Crystal & Symmetry & System & Theory & Result & experiment \\
\hline
K5CuSb2 & R-3m, no. 166 & under +1.2% of biaxial strain in the (0001) plane (on the ordered crystal's own axes) & DFT-PBEsol & lattice parameter along the a axis 5.961 Å; lattice parameter c 27.79 Å & - \\
gallium antimonide (GaSb) & - & lead-on-gallium substitution (Pb_Ga), 1 in 16 & DFT-PBEsol & lattice parameter along the a axis 6.171 Å; average nearest-neighbor distance at the 4-coordinate dopant site 2.892 Å; relative change in mean atomic volume 2.797 % & - \\
SnPb2Si3Ge6 & P31m & - & DFT (r2SCAN) & lattice parameter along the a axis 7.191 Å; lattice parameter c 6.906 Å; density 5.655 g cm⁻³; nearest-neighbor distance averaged over all atoms 2.516 Å; shortest interatomic distance 2.471 Å & - \\
Cu2Zn & Cmcm, no. 63 & - & DFT-PBEsol & lattice parameter along the a axis 3.576 Å; unit-cell edge length b 10.97 Å; lattice parameter c 3.685 Å; density 8.841 g cm⁻³; nearest-neighbor distance averaged over all atoms 2.530 Å; shortest interatomic distance 2.511 Å & - \\
GaBAs2 & P3m1, no. 156 & - & DFT-PBE & lattice parameter along the a axis 3.718 Å; lattice parameter c 12.52 Å & - \\
chalcopyrite silver gallium sulfide & - & - & DFT (LDA) & lattice parameter along the a axis 5.590 Å; lattice parameter c 10.50 Å; density 4.893 g cm⁻³; nearest-neighbor distance averaged over all atoms 2.331 Å; shortest interatomic distance 2.287 Å & a = 5.755, c = 10.28 Å (chalcopyrite, 298 K), density 4.72 g/cm³ (chalcopyrite, X-ray) \\
WSe2 & - & Bi substituting for Se in a sheet, under +1% of biaxial strain in its plane, 1 in 24 & DFT-PBE & lattice parameter along the a axis 3.355 Å; out-of-plane distance between the outermost atoms 3.820 Å; average nearest-neighbor distance at the 3-coordinate dopant site 2.883 Å; per-atom area change ΔA/A0 0.000 % & - \\
Pb2AlNbO6 & P4/mmm, no. 123 & fluorine-on-oxygen substitution (F_O) (next to 2 Al), 8.33% F & DFT-PBEsol & lattice parameter along the a axis 3.972 Å; lattice parameter c 7.726 Å; average nearest-neighbor distance at the 2-coordinate dopant site 2.095 Å; relative change in mean atomic volume 0.552 % & - \\
natisite-type lithium titanium silicate & - & - & DFT-PBEsol & lattice parameter along the a axis 6.434 Å; lattice parameter c 4.388 Å; density 3.105 g cm⁻³; nearest-neighbor distance averaged over all atoms 1.745 Å; ⟨dNN⟩ for Ti 1.713 Å & a = 6.438, c = 4.4 Å (X-ray powder diffraction) \\
SnSSe & Cm, no. 8 & - & DFT-PBE & lattice parameter along the a axis 13.10 Å; unit-cell edge length b 7.638 Å; lattice parameter c 7.632 Å; ∠(a, c) of the conventional cell 124.3 ° & - \\
Sc4InAl3N8 & P2/m, no. 10 & - & DFT-PBEsol & lattice parameter along the a axis 5.360 Å; unit-cell edge length b 3.070 Å; lattice parameter c 10.23 Å; density 4.881 g cm⁻³; nearest-neighbor distance averaged over all atoms 2.135 Å; ∠(a, c) of the conventional cell 99.76 ° & - \\
arsenic (As) & - & substitutional tellurium impurity (Te_As) in a sheet, under +2% of biaxial strain in its plane, 1 in 32 & DFT (LDA) & lattice parameter along the a axis 3.792 Å; unit-cell edge length b 4.348 Å; out-of-plane distance between the outermost atoms 2.764 Å; average nearest-neighbor distance at the 3-coordinate dopant site 2.724 Å; per-atom area change ΔA/A0 0.000 % & - \\
NiCuAl & I4mm, no. 107 & gallium-on-aluminum substitution (Ga_Al), 1 in 9 & DFT-PBEsol & lattice parameter along the a axis 2.906 Å; lattice parameter c 8.340 Å; average nearest-neighbor distance at the 14-coordinate dopant site 2.648 Å; relative change in mean atomic volume 0.204 % & - \\
anatase hafnium oxide & - & - & DFT-PBE & lattice parameter along the a axis 4.030 Å; lattice parameter c 10.62 Å; density 8.108 g cm⁻³; nearest-neighbor distance averaged over all atoms 2.078 Å; shortest interatomic distance 2.078 Å & HfO2 (phase not stated): density 10.108 g/cm³ (X-ray diffraction) \\
Ga4Al3As7 & Cm, no. 8 & - & DFT-PBE & lattice parameter along the a axis 17.71 Å; unit-cell edge length b 4.074 Å; lattice parameter c 9.964 Å & - \\
GeSi9 & R3m, no. 160 & gallium-on-silicon substitution (Ga_Si) (site 5 of 9), 1 in 36 & DFT (r2SCAN) & lattice parameter along the a axis 3.863 Å; lattice parameter c 47.42 Å; average nearest-neighbor distance at the 4-coordinate dopant site 2.394 Å; relative change in mean atomic volume 0.363 % & - \\
MgZnO2 & Ama2, no. 40 & - & DFT-PBE & lattice parameter along the a axis 6.572 Å; unit-cell edge length b 7.902 Å; lattice parameter c 7.904 Å; density 3.938 g cm⁻³; nearest-neighbor distance averaged over all atoms 1.969 Å; shortest interatomic distance 1.966 Å & - \\
In5P2As3 & Cm, no. 8 & - & DFT-PBEsol & lattice parameter along the a axis 7.358 Å; unit-cell edge length b 4.248 Å; lattice parameter c 17.50 Å & - \\
LaPt2Si2 & I4/mmm, no. 139 & - & DFT-PBEsol & lattice parameter along the a axis 4.238 Å; lattice parameter c 9.968 Å & - \\
WMoS2Se2 & Pm, no. 6 & - & PBE+D3(BJ) & lattice parameter along the a axis 5.565 Å; unit-cell edge length b 3.216 Å; lattice parameter c 12.48 Å; ∠(a, c) of the conventional cell 90.47 ° & - \\
CdZnW2O8 & P2, no. 3 & nitrogen-on-oxygen substitution (N_O) (site 2 of 4), 6.25% N & DFT-PBE & lattice parameter along the a axis 4.936 Å; unit-cell edge length b 6.018 Å; lattice parameter c 5.057 Å; average nearest-neighbor distance at the 4-coordinate dopant site 2.199 Å; relative change in mean atomic volume 1.343 % & - \\
Al7PAs6 & Cm, no. 8 & germanium-on-aluminum substitution (Ge_Al) (site 1 of 4), 1 in 14 & DFT-PBE & lattice parameter along the a axis 7.006 Å; unit-cell edge length b 28.20 Å; lattice parameter c 4.061 Å; average nearest-neighbor distance at the 4-coordinate dopant site 2.529 Å; relative change in mean atomic volume 0.757 % & - \\
tetragonal γ-lithium aluminate & - & sodium-on-lithium substitution (Na_Li), 1 in 8 & DFT-PBEsol & lattice parameter along the a axis 5.203 Å; lattice parameter c 6.368 Å; average nearest-neighbor distance at the 4-coordinate dopant site 2.197 Å; relative change in mean atomic volume 2.799 % & - \\
InGaO3 & R3c, no. 161 & cadmium-on-indium substitution (Cd_In), 1 in 8 & DFT-PBEsol & lattice parameter along the a axis 5.275 Å; lattice parameter c 13.81 Å; average nearest-neighbor distance at the 6-coordinate dopant site 2.259 Å; relative change in mean atomic volume 0.250 % & - \\
ZrHfC2 & R-3m, no. 166 & - & DFT (r2SCAN) & lattice parameter along the a axis 3.306 Å; lattice parameter c 16.20 Å; density 9.543 g cm⁻³; nearest-neighbor distance averaged over all atoms 2.332 Å; shortest interatomic distance 2.326 Å & - \\
zinc tungstate (ZnWO4) & - & slab cut parallel to the (001) plane, about 7 Å thick & DFT-PBEsol & lattice parameter along the a axis 4.671 Å; unit-cell edge length b 5.717 Å; nearest-neighbor distance averaged over all atoms 1.851 Å; out-of-plane distance between the outermost atoms 6.784 Å & - \\
InGaSbAs & R3m, no. 160 & - & DFT-PBE & lattice parameter along the a axis 4.385 Å; lattice parameter c 21.67 Å; density 5.264 g cm⁻³; nearest-neighbor distance averaged over all atoms 2.654 Å; shortest interatomic distance 2.629 Å & - \\
lithium zinc antimonide (LiZnSb) & F-43m, no. 216 & sulfur-on-antimony substitution (S_Sb), 1 in 8 & DFT (r2SCAN) & lattice parameter along the a axis 6.322 Å; average nearest-neighbor distance at the 8-coordinate dopant site 2.636 Å; relative change in mean atomic volume -1.020 % & - \\
NbZrO4 & P-4m2, no. 115 & silicon-on-niobium substitution (Si_Nb), under -2.4% of biaxial strain in the (001) plane, 1 in 4 & DFT-PBEsol & lattice parameter along the a axis 3.473 Å; lattice parameter c 5.092 Å; average nearest-neighbor distance at the 8-coordinate dopant site 2.140 Å; relative change in mean atomic volume -0.755 % & - \\
Ge3C & Cm, no. 8 & antimony-on-germanium substitution (Sb_Ge) (site 1 of 12), 1 in 36 & DFT (r2SCAN) & lattice parameter along the a axis 6.337 Å; unit-cell edge length b 3.659 Å; lattice parameter c 24.15 Å; average nearest-neighbor distance at the 3-coordinate dopant site 2.461 Å; relative change in mean atomic volume 1.294 % & - \\
TiVSi4 & F222 & - & DFT-PBEsol & lattice parameter along the a axis 4.652 Å; unit-cell edge length b 8.038 Å; lattice parameter c 8.397 Å; density 4.467 g cm⁻³; nearest-neighbor distance averaged over all atoms 2.483 Å; mean V–neighbor distance (10 nearest neighbors) 2.611 Å & - \\
CdZn5S6 & P3m1, no. 156 & copper-on-zinc substitution (Cu_Zn) (site 3 of 5), 1 in 15 & DFT-PBE & lattice parameter along the a axis 3.890 Å; lattice parameter c 19.23 Å; average nearest-neighbor distance at the 4-coordinate dopant site 2.326 Å; relative change in mean atomic volume -0.697 % & - \\